First-principles data

Q: What does PBEsol give for ordered In0.5Ga0.5N (P-4m2) (uniaxially strained by +2% along [110])?
A: The mean transverse strain is -0.739 %.

When PVO4 (Cmcm) is measured, a = 5.232, b = 7.774, c = 6.285 Å (diffraction, on the paper's own axes).
Task: estimate the PBE result for CrVO4-type PVO4 (Cmcm) (-3.6% uniaxial strain along [100]) (remark: not the ground state).
Answer: lattice constant a 5.071 Å, lattice constant b 8.011 Å, lattice constant c 6.523 Å, density 3.658 g/cm³, mean distance to the nearest neighbour 1.612 Å and shortest distance from V to its first shell of neighbours 1.933 Å

Task: estimate the optB88-vdW result for AlBN2 (Pmmn).
Answer: calculated smallest direct gap 3.826 eV

Q: What does PBEsol give for CoAgAl2 (P4/mmm) (uniaxially strained by -1% along [001])?
A: The lowest optical phonon at the zone centre (negative if imaginary) is 93.78 cm⁻¹.

Task: estimate the PET-OMat-S (machine-learned potential) result for ordered Ge1.5Si1.5N4 (C2) ((010)-plane biaxial strain: -2%).
Answer: volume 10.5 Å³ per atom

Task: estimate the PBEsol result for ω-Nb (P6/mmm).
Answer: lowest optical phonon at the zone centre (negative if imaginary) -173.3 cm⁻¹

Measurements on unstrained ScCuO2 (P63/mmc) find a = 3.219, c = 11.404 Å (300 K, diffraction).
Task: estimate the PBEsol result for 2H-ScCuO2 ((10-10)-plane biaxial strain: -2.4%).
Answer: lattice constant c 11.01 Å, density 4.786 g/cm³, mean distance to the nearest neighbour 1.854 Å, shortest distance from O to its first shell of neighbours 1.780 Å, longest distance from O to its first shell of neighbours 1.780 Å and strain normal to the (10-10) plane 2.087 %

Q: What does PBEsol give for GaAl2As3 (P3m1) (-2.4% biaxial strain in the (0001) plane)?
A: The lowest optical phonon at the zone centre (negative if imaginary) is 56.06 cm⁻¹.

Q: What does PW91 give for Zn4SSe2Te (P3m1) ((0001)-plane biaxial strain: +1.6%)?
A: The calculated smallest direct gap is 0.404 eV.

Task: estimate the PBEsol result for FeAg (P4/mmm) (constrained to the FePt lattice).
Answer: density of states within about 0.2 eV of the Fermi level 0.894 states/eV per atom, mean Fermi velocity 3.695 10⁵ m/s, spin polarisation near the Fermi level -70.10 % and largest spin moment on one atom 2.820 μB

Q: What does PBE give for TaWC2 (P3m1) (uniaxially strained by -2.4% along [1-100])?
A: The lattice constant a is 3.252 Å, the lattice constant c is 5.801 Å, the density is 12.00 g/cm³, the mean distance to the nearest neighbour is 2.039 Å, the shortest distance from C to its first shell of neighbours is 2.006 Å and the longest distance from C to its first shell of neighbours is 2.089 Å.

Q: What does r2SCAN give for Li5PS4Cl2 (Amm2) (uniaxially strained by -1.5% along [010])?
A: The hole mass (harmonic mean over directions) is 1.328 m_e.

Task: estimate the PBEsol result for Ba2ZrTiO6 (Fm-3m) (+2% (001) biaxial strain, out-of-plane dimension fixed).
Answer: mean distance to the nearest neighbour 2.191 Å, shortest distance from Zr to its first shell of neighbours 2.100 Å and longest distance from Zr to its first shell of neighbours 2.132 Å

Task: estimate the r2SCAN result for Ga2NAs (Cm) ((001)-plane biaxial strain: +1%).
Answer: volume 16.7 Å³ per atom

Q: What does WC give for AuAg3In (R3m) ((0001)-plane biaxial strain: -1.5%) (remark: doubtful)?
A: The density of states within about 0.2 eV of the Fermi level is 0.325 states/eV per atom.

Q: What does GW (G0W0 from PBE) give for cubic SrZrO3 (Pm-3m)?
A: The calculated smallest direct gap is 5.302 eV.

Task: estimate the r2SCAN result for SrGaSi2 (P4/mmm) (at 0.5 GPa) (remark: doubtful).
Answer: lattice constant c 4.302 Å

Task: estimate the PBEsol result for Y3AlO6 (R3) (-2.4% uniaxial strain along [11-20]).
Answer: energy relative to the unstrained cell 4.372 meV/atom and uniaxial stress, positive in tension -4.463 GPa

Task: estimate the PBE+D3(BJ) result for ordered AlAs0.5Sb0.5 (P3m1) (+2% strain along [0001], no Poisson relaxation).
Answer: calculated band gap 0.32 eV

Q: What does rev-vdW-DF2 give for ZrPtS4 (P2/m) ((100)-plane biaxial strain: -0.75%)?
A: The mean electron mass is 0.42 electron masses.

Q: What does PBEsol give for Fe3Co2 (Fmmm) ((001)-plane biaxial strain: +2.25%)?
A: The calculated band gap is 0.00 eV.

Task: estimate the r2SCAN result for a nanosheet of H2FeO2.
Answer: lowest optical phonon at the zone centre (negative if imaginary) 238.9 cm⁻¹

Task: estimate the HSE06@PBE result for monoclinic LiYO2 (P21/c) ((001)-plane biaxial strain: +1.2%).
Answer: calculated band gap 5.66 eV

Task: estimate the PBE result for M'-YTaO4 (P2/c) ((001)-plane biaxial strain: -2.4%).
Answer: longest distance from Ta to its first shell of neighbours 2.244 Å and strain normal to the (001) plane 1.662 %

Q: What does PBE give for cubic LaAlO3 (constrained to the YAlO3 lattice)?
A: The mean distance to the nearest neighbour is 2.010 Å and the mean distance from the La site to its 12 nearest neighbours is 2.625 Å.

Task: estimate the PBE result for ScTaO4 (P-4m2).
Answer: density 7.407 g/cm³, mean distance to the nearest neighbour 2.024 Å, lattice constant a 3.519 Å, lattice constant c 5.247 Å and mean distance from the Sc site to its 4 nearest neighbours 2.064 Å

Q: What does PET-OMat-S (machine-learned potential) give for CeAgCuGe2 (I-4m2) (-0.5% biaxial strain in the (001) plane)?
A: The energy relative to the unstrained cell is 0.352 meV/atom and the mean in-plane stress, positive in tension is -0.591 GPa.

Q: What does PW91 give for ordered Ta0.5Nb0.5Al3 (C2/m) (remark: doubtful: it includes the strain energy of another functional's geometry)?
A: The energy of formation is -0.37 eV per atom.

Q: What does vdW-DF-cx give for PtPdGeSi (Pm) (remark: doubtful: it includes the strain energy of another functional's geometry)?
A: The energy of formation is -0.50 eV per atom.

Q: What does PBE give for ordered RuGe0.125Si0.875 (R3) (remark: doubtful: the gap is so narrow that the bands may be inverted)?
A: The hole mass (harmonic mean over directions) is 1.340 m_e.

Q: What does PBEsol give for a nanosheet of CaCuCl4?
A: The largest spin moment on one atom is 0.517 μB.

Q: What does PET-OMat-S (machine-learned potential) give for LiPd4Au2Cd (Pmmm)?
A: The volume is 16.2 Å³ per atom.